Simulation summary

formula & symmetry & system & functional & computed energy band gap [eV] & experimental value \\
\hline
24R-zinc sulfide & - & +3% equibiaxial strain in (11$\bar{2}$0), other strain components zero & DFT-PBE & 1.7 & unstrained ZnS (F-43m): band gap 3.7 eV (295 K, optical transmission) \\
Li2TaNbO6 & R-3 & -3.6% uniaxial strain along [0001], other dimensions held & rSCAN & 3.3 & - \\
cubic lanthanum trihydride & - & -1% [110] uniaxial strain & revPBE & 0.0 & unstrained LaH3 (Fm-3m): optical gap 1.87 eV \\
RhCo & C2/m & - & DFT (LDA) & 0.0 & - \\
Ge2Ga2Te5 & P-3m1 & -0.8% biaxial strain in the (0001) plane & DFT-PBEsol & 0.0 & - \\
Ta$_2$Se$_5$ & Cmmm & - & DFT-PBEsol & 0.0 & - \\
rhombohedral cesium germanium iodide & - & - & GW (G0W0 from PBE) & 0.7 & band gap 1.63 eV \\
SiO$_2$ (silica) & I4$_1$/amd & - & DFT-r2SCAN & 6.8 & SiO2 (amorphous): band gap 8.9 eV (approximate) \\
Ge$_9$Si & Imm2 & - & DFT-HSE06 & 0.9 & - \\
Ca$_3$PCl$_3$ perovskite & - & - & PBE+D3 & 1.8 & - \\
Na3As & Fm-3m & - & DFT-PBEsol & 0.2 & - \\
zinc-blende AlAs & F-43m & +2.4% uniaxial strain along [001], other dimensions held & PBE0@PBE & 2.7 & unstrained AlAs (F-43m): band gap 2.17 eV (300 K) \\
BaSr2Ti3O9 & P4/mmm & +1.6% biaxial strain in the (001) plane & GLLB-SC & 3.7 & - \\
rhombohedral Cd2HfO6Ti & R3, no. 146 & - & rev-vdW-DF2 & 2.5 & - \\
Mo$_3$LiO$_4$ & Cmmm & at 20 gigapascals & LAK & 0.0 & - \\
Ge$_3$Si & P3m1 & shear strain of +2.25% between the [0001] and [11$\bar{2}$0] directions & LDA (VWN) & 0.0 & - \\